First-principles data

[Stillinger-Weber (force field)] Cd3ZnSTe3 in P3m1: volume = 30.1 Å³ per atom
[GFN1-xTB (tight binding)] ZrSe2 (zirconium diselenide) in R-3m, pressurized to 3 GPa (remark: doubtful: it relaxed to a cell whose proportions differ from the given one's by over 8%): volume = 23.3 Å³ per atom
[r2SCAN+D4] Cd3ZnS3Te in P3m1, +1.5% (0001) biaxial strain: volume = 26.3 Å³ per atom
[GGA-PBEsol] intermetallic MnReRh4Al6 in I4/mmm: volume = 13.3 Å³ per atom
[HSE] Ga4PNSb2 in Pmm2: volume = 21.6 Å³ per atom
[GGA-PBEsol] intermetallic ScTiPt2 in Pmma: volume = 16.2 Å³ per atom
[r²SCAN] ZrNiSn (zirconium nickel tin) in P63mc: volume = 18.5 Å³ per atom; vs measured: ZrNiSn (F-43m): volume 18.91 Å³/atom (diffraction)
[DFT-LDA] intermetallic Pd2PtIn3 in P-3m1: volume = 16.7 Å³ per atom
[PET-OMat-S (machine-learned potential)] BaPdO3 in P63mc, +2.4% uniaxial strain along [11-20]: volume = 16.0 Å³ per atom
[r²SCAN] SrLi2GeS2Se2 in C2, +2% biaxial strain in the (001) plane: volume = 23.3 Å³ per atom
[PET-OMat-S (machine-learned potential)] TaV2Ge6 (tantalum vanadium germanide) in C222: volume = 15.4 Å³ per atom
[PET-OMAD-S (machine-learned potential)] Sc4As3S in Cmmm: volume = 19.2 Å³ per atom
[GGA-PBEsol] Ti2CO in I41/amd: volume = 9.7 Å³ per atom
[GGA-PBEsol] 4H-zinc sulfide in P63mc, pressurized to 2.5 GPa: volume = 18.7 Å³ per atom; vs measured: ZnS (4-layer polytype, P63mc) at ambient pressure: volume 19.81 Å³/atom (diffraction)
[GGA-PBEsol] InAl3AsBi3 in Amm2: volume = 30.9 Å³ per atom
[r2SCAN+D4] BeZn3Se4 in P-43m: volume = 21.0 Å³ per atom
[GGA-PBEsol] intermetallic Rb2AuBi in Cmcm: volume = 38.2 Å³ per atom
[HSE] Cu4SSeTe2 in P3m1, +1% (10-10) biaxial strain: volume = 21.3 Å³ per atom
[r2SCAN+D3(BJ)-ATM] AgCuZnSiSe4 in I-4: volume = 22.3 Å³ per atom
[PET-MAD-S 1.6 (machine-learned potential)] GaAl2P2Sb in I-4m2: volume = 23.1 Å³ per atom
[r2SCAN-L] CaSnF6 (calcium tin fluoride) in Fm-3m: volume = 18.7 Å³ per atom
[r²SCAN] InGaO3 (indium gallium oxide) in R3c, +0.75% (0001) biaxial strain: volume = 11.1 Å³ per atom; vs measured: unstrained InGaO3 (P63/mmc): volume 11.42 Å³/atom (diffraction)
[DFT-LDA] SnZn4Se5 (tin zinc selenide) in I-4: volume = 24.1 Å³ per atom
[DFT-LDA] RbMgAsBr5Cl in P1: volume = 31.8 Å³ per atom